## hexagonal gallium(II) telluride
HSE12s+SOC results
computed largest energy gap near the Fermi level: 0.761 eV
computed E_gap (HOMO-LUMO): 0.761 eV
experiment: GaTe (P63/mmc): smallest direct gap 1.45 eV (film, optical transmission)

## Zn2HgS2Te in No. 156, neutral sulfur antisite on the mercury site (S(Hg)), calculated in a cell of 24 atoms
HISS results
remark: doubtful: the moment doesn't fit the electron count, so bands are partly filled on this k-mesh
computed largest energy gap near the Fermi level: 0.798 eV
computed E_gap (HOMO-LUMO): 0.000 eV
net spin magnetic moment per cell: 1 Bohr magnetons
max. atomic spin moment ms: 0.245 Bohr magnetons

## KB2SbO6 in No. 148, titanium substituting for antimony (Ti(Sb)), 1 of 4 replaced
HSE results
computed largest energy gap near the Fermi level: 4.239 eV
computed E_gap (HOMO-LUMO): 0.485 eV
net spin magnetic moment per cell: 1 Bohr magnetons
max. atomic spin moment ms: 0.111 Bohr magnetons

## copper titanium oxide Cu2Ti3O8 in No. 12, niobium substituting for titanium (Nb(Ti)) (site 1 of 2), 1 of 6 replaced
HSE results
remark: not the ground state
computed largest energy gap near the Fermi level: 2.324 eV
computed E_gap (HOMO-LUMO): 0.000 eV
net spin magnetic moment per cell: 3 Bohr magnetons
max. atomic spin moment ms: 0.720 Bohr magnetons